| Crystal | Space group | Case | experiment | Method | Average lattice thermal conductivity at 300 K from the Boltzmann transport equation with a machine-learned potential [W/m-K] | Maximum directional lattice thermal conductivity κ_lat at T = 300 K (BTE with MLIP force constants) [W/m-K] | MLIP-BTE phonon thermal conductivity at 300 K, minimised over all directions [W/m-K] | Anisotropy factor κ_lat(max)/κ_lat(min) at T = 300 K from the BTE with MLIP force constants | Directionally averaged lattice thermal conductivity κ_L of the isotopically pure crystal at 300 K from the phonon BTE with an ML potential [W/m-K] | Phonon ⟨Γ/ω⟩ at 300 K (MLIP, BTE) [%] |
|---|---|---|---|---|---|---|---|---|---|---|
| Rb3AsSe4 | R3c | temperature: 300 | - | Boltzmann equation in PET-MAD, on a structure that the potential relaxed and DFT didn't | 0.30 | 0.31 | 0.27 | 1.16 | 0.30 | 6.3 |
| calcium cyanamide (CaCN2) | R-3m | temperature: 300 | - | Boltzmann equation in PET-MAD (on a structure that the potential relaxed and DFT didn't) | 13.40 | 14.00 | 13.1 | 1.07 | 13.60 | 1.8 |
| ThScF7 | Cmme | temperature: 300 | - | Boltzmann equation in PET-MAD, on a structure that the potential relaxed and DFT didn't | 3.37 | 4.74 | 2.67 | 1.78 | 3.37 | 4.7 |
| Li2NiF6 | P-31m | temperature: 300 | - | Boltzmann equation in PET-MAD (on a structure that the potential relaxed and DFT didn't) | 3.10 | 4.00 | 2.70 | 1.45 | 3.20 | 5.2 |
| silver gallium oxide (AgGaO2) | Pna2_1 | temperature: 300 | - | Boltzmann equation in PET-MAD, on a structure that the potential relaxed and DFT didn't | 0.91 | 0.96 | 0.84 | 1.15 | 0.91 | 6.6 |
| Cs2Cu2TiSe4 | P42/mcm | temperature: 300 | - | Boltzmann equation in PET-MAD, on a structure that the potential relaxed and DFT didn't | 1.16 | 1.31 | 0.87 | 1.51 | 1.18 | 2.8 |
| Cu2TaCs5P4 | P-1 | temperature: 300 | - | Boltzmann equation in PET-MAD, on a structure that the potential relaxed and DFT didn't | 0.35 | 0.45 | 0.27 | 1.71 | 0.35 | 4.5 |
| aluminium tantalate (AlTaO4) | C2/m | temperature: 300 | thermal conductivity 3.9 W/(m K) (polycrystal, 94.5% dense, 298 K, laser flash with DSC heat capacity) | Boltzmann equation in PET-MAD, on a structure that the potential relaxed and DFT didn't | 16.00 | 21.63 | 12.91 | 1.68 | 16.01 | 1.5 |
| BaInPF | R-3m | temperature: 300 | - | Boltzmann equation in PET-MAD, on a structure that the potential relaxed and DFT didn't | 6.79 | 7.25 | 5.88 | 1.23 | 6.82 | 1.5 |
| Pt2GeO6 | Pmn2_1 | temperature: 300 | - | Boltzmann equation in PET-MAD, on a structure that the potential relaxed and DFT didn't | 24.07 | 34.99 | 17.57 | 1.99 | 24.37 | 0.9 |
| InCuGe2P4 | I-4 | temperature: 300 | - | Boltzmann equation in PET-MAD, on a structure that the potential relaxed and DFT didn't | 21.25 | 22.01 | 19.74 | 1.12 | 21.80 | 0.7 |
| YLuO2Te | P4/nmm | temperature: 300 | - | Boltzmann equation in PET-MAD, on a structure that the potential relaxed and DFT didn't | 8.58 | 11.94 | 1.86 | 6.43 | 8.72 | 1.2 |
| sodium sulphide (Na2S) | P-62m | temperature: 300 | - | Boltzmann equation in PET-MAD (on a structure that the potential relaxed and DFT didn't) | 1.50 | 1.70 | 1.30 | 1.29 | 1.50 | 5.5 |
| RhK3Cl6 | R-3 | temperature: 300 | - | Boltzmann equation in PET-MAD, on a structure that the potential relaxed and DFT didn't | 0.47 | 0.51 | 0.45 | 1.13 | 0.47 | 7.2 |
| SrAs2O6 | P6_3/mcm | temperature: 300 | - | Boltzmann equation in PET-MAD, on a structure that the potential relaxed and DFT didn't | 14.32 | 17.86 | 7.25 | 2.46 | 14.37 | 1.0 |
| ZrHf2GeO8 | I-4 | temperature: 300 | - | Boltzmann equation in PET-MAD (on a structure that the potential relaxed and DFT didn't) | 3.80 | 4.20 | 3.00 | 1.40 | 3.80 | 2.4 |